{"formula": "FeMnF6", "sg": "P-1", "xc": "r2SCAN+U", "calculated band gap Eg [eV]": 1.2}
{"formula": "Bi2SO5", "sg": "P2/c", "xc": "r2SCAN+rVV10", "calculated band gap Eg [eV]": 1.9}
{"formula": "Bi3Ag5Sr", "sg": "P1", "xc": "DFT-r2SCAN", "calculated band gap Eg [eV]": 0.0}
{"formula": "Ca2SiO4", "sg": "P4/mmm", "xc": "DD-RSH-CAM", "calculated band gap Eg [eV]": 7.1}
{"formula": "Ba2SiB2F14", "sg": "P1", "xc": "DD-RSH-CAM with spin-orbit coupling", "calculated band gap Eg [eV]": 14.9}
{"formula": "HgCuPo2", "sg": "R-3m", "xc": "r2SCAN+rVV10", "calculated band gap Eg [eV]": 0.0}
{"formula": "In5Rh2Co8Ti5", "sg": "R-3m", "xc": "DFT-r2SCAN", "calculated band gap Eg [eV]": 0.0}
{"formula": "Ti4CuLa2O12", "sg": "Cmmm", "xc": "DFT-HSE06", "calculated band gap Eg [eV]": 2.1}
{"formula": "ordered Hf0.5Ti0.5O2", "sg": "I41md", "case": "NSP calculation", "experimental value": "Hf0.5Ti0.5O2 (orthorhombic, Pbcn): optical gap = 3.42 eV (nanostructure, nanocrystalline sputtered film, allowed indirect transition, optical transmission)", "xc": "DFT-r2SCAN", "calculated band gap Eg [eV]": 2.8}
{"formula": "Be2PtB2", "sg": "Aea2", "xc": "DFT-HSE06", "calculated band gap Eg [eV]": 1.7}
{"formula": "Mn2RaN2", "sg": "I-4m2", "xc": "DFT-HSE06", "calculated band gap Eg [eV]": 0.0}
{"formula": "FeMnF5", "sg": "P-1", "xc": "r2SCAN+U", "calculated band gap Eg [eV]": 2.0}
{"formula": "SrB2O5H2", "sg": "P2/c", "xc": "DFT-HSE06", "calculated band gap Eg [eV]": 6.9}
{"formula": "SrC2", "sg": "C2/m", "xc": "DFT-HSE06", "calculated band gap Eg [eV]": 3.7}
{"formula": "MnNb2B2", "sg": "P4/mbm", "xc": "DFT-r2SCAN", "calculated band gap Eg [eV]": 0.0}
{"formula": "Os2BaO6", "sg": "P-31m", "xc": "DFT-HSE06", "calculated band gap Eg [eV]": 2.2}
{"formula": "CdFe2Te4", "sg": "Pc", "xc": "DFT-HSE06", "calculated band gap Eg [eV]": 1.0}
{"formula": "MnCo3F12", "sg": "C2/c", "xc": "r2SCAN+U", "calculated band gap Eg [eV]": 0.9}
{"formula": "Y2Sr2CP2", "sg": "R-3m", "xc": "DFT-r2SCAN", "calculated band gap Eg [eV]": 0.0}
{"formula": "CaAs2Se4", "sg": "R-3m", "xc": "DFT-r2SCAN", "calculated band gap Eg [eV]": 0.9}
{"formula": "ZnTc2Si3", "sg": "P4mm", "xc": "DFT-HSE06", "calculated band gap Eg [eV]": 0.8}
{"formula": "ordered BeTe0.5Se0.5", "sg": "Pmm2", "xc": "r2SCAN+rVV10", "calculated band gap Eg [eV]": 1.9}
{"formula": "Fe2O3", "sg": "C2/m", "experimental value": "Fe2O3 (hematite, R-3c): band gap = 2.1 eV (n-type)", "xc": "r2SCAN+U", "calculated band gap Eg [eV]": 1.8}
{"formula": "In2Se3", "sg": "P-3m1", "experimental value": "In2Se3 (alpha, layered rhombohedral (3R), R3m): band gap = 1.4 eV (photoluminescence)", "xc": "DFT-HSE06", "calculated band gap Eg [eV]": 0.6}
{"formula": "ZnBe2Te3", "sg": "Cmc21", "xc": "r2SCAN+rVV10", "calculated band gap Eg [eV]": 2.3}
{"formula": "CoMnAsF", "sg": "Pm", "xc": "r2SCAN+rVV10", "calculated band gap Eg [eV]": 0.0}
{"formula": "ZrRhMnO5", "sg": "P21/c", "xc": "r2SCAN+U", "calculated band gap Eg [eV]": 1.2}
{"formula": "TcMoTaHf3Ba6O18", "sg": "P63mc", "xc": "DFT-HSE06", "calculated band gap Eg [eV]": 2.1}
{"formula": "IrNiY", "sg": "Imma", "xc": "DFT-r2SCAN", "calculated band gap Eg [eV]": 0.0}
{"formula": "Ga3AlN4", "sg": "Pmn21", "experimental value": "Al0.25Ga0.75N (alloy, amorphous): optical gap = 4.1 eV (film, from transmission cutoff near 300 nm, UV-visible transmission)", "xc": "an optimally tuned hybrid with spin-orbit coupling", "calculated band gap Eg [eV]": 4.2}
{"formula": "GeMo2N4", "sg": "Cm", "xc": "DFT-r2SCAN", "calculated band gap Eg [eV]": 0.0}
{"formula": "TiAl3MgLi5F20", "sg": "Cmm2", "xc": "GW (G₀W₀@r2SCAN)", "calculated band gap Eg [eV]": 9.6}